Simulation summary

Formula	Symmetry	System	lab value	Functional	Remark	Result
1T-platinum(IV) sulfide	-	-	-	HSE06+D3	-	calculated smallest direct gap 1.708 eV
AlAsSnSe	P3m1	-	-	MACE-MPA-0+D3(BJ) (machine-learned potential)	without LO-TO splitting	top optical phonon 336 cm⁻¹
PbZn4S4Te	R3m	-	-	PET-MAD-S 1.6 (machine-learned potential)	-	energy of formation -0.75 eV per atom
tetragonal strontium dicarbide	-	+1% equibiaxial strain in (100)	-	PBE0	-	calculated band gap 3.64 eV
Sr2Ca2MgCdAs2Sb2	Cm	-	-	MS1	-	mean electron mass 0.17 electron masses
ZrTiAs	I4/mmm	-	-	SCAN+rVV10	-	density of states within about 0.4 eV of the Fermi level 0.563 states/eV per atom
Ba2SiS2Se2	P21/m	-	-	PBEsol	-	mean electronic relative permittivity 5.468; long-wavelength refractive index (mean over directions) 2.338
B2AsP	P-4m2	-	-	PBEsol	-	elastic Debye temperature 821.1 K
CsRbY2O4	P-6m2	-	-	r2SCAN	-	volume 17.8 Å³ per atom
Co6CuRuAl4	I4mm	-	-	PBEsol	doubtful: the cell and its end members may not have kept one structure	energy of mixing from Co3CuAl2 and Co3RuAl2 in the P4mm structure 17.45 meV/atom
SrCu2O2	I41/amd	uniaxially strained by -1% along [001]	SrCu2O2 (I41/amd): band gap = 3.2 eV (p-type)	HSE06	-	calculated smallest direct gap 3.245 eV
Sr4N2HBr	R-3m	-	-	r2SCAN	doubtful	hole mass (harmonic mean over directions) 3.308 m_e
TiNiCuAl	F-43m	+1% biaxial strain in the (001) plane	-	EAM (force field)	without LO-TO splitting	top optical phonon 261 cm⁻¹
LaPdGa	P-6m2	-	-	PBEsol	-	bulk modulus 79 GPa
KCd2InTe2Se2	Fmm2	-	-	r2SCAN	-	energy of formation -0.75 eV per atom
rhombohedral perovskite LaCuO3	-	-1% equibiaxial strain in (10-10)	-	PBEsol+DMFT	-	largest lasting moment of a d shell in the paramagnet 0.108 μB; largest instantaneous moment of a d shell 0.941 μB; mass enhancement of the quasiparticles 1.314
KLaSnF6	P3	-	-	EV93	-	mean electronic relative permittivity 2.819; long-wavelength refractive index (mean over directions) 1.679; birefringence (extraordinary less ordinary index) 0.038
Ba2CaCl6	P-62m	-	-	HSE06	-	lowest optical phonon at the zone centre (negative if imaginary) 59.44 cm⁻¹
Zr3SSe5	P3m1	-	-	HSE06+D3(BJ)	-	calculated band gap 0.66 eV
Mg5PdAl	P4/mmm	-	-	SG4	-	lowest optical phonon at the zone centre (negative if imaginary) 123.5 cm⁻¹
Zr2C	P-3m1	-	-	r2SCAN	-	resistivity at 300 K 25.0 μΩ cm
Ba2SeTe	R-3m	-	-	PBEsol	-	static permittivity 13.4
BaSrTe2	R-3m	uniaxial ε_[11-20] = +3%, ε_⊥ = 0	-	PBEsol+D3	-	lowest optical phonon at the zone centre (negative if imaginary) 78.90 cm⁻¹
delafossite silver gallium oxide	R-3m	P = 5 GPa	AgGaO2 (3-layer polytype, R-3m) at ambient pressure: band gap = 2.5 eV (powder, diffuse reflectance)	PBEsol	-	calculated band gap 0.73 eV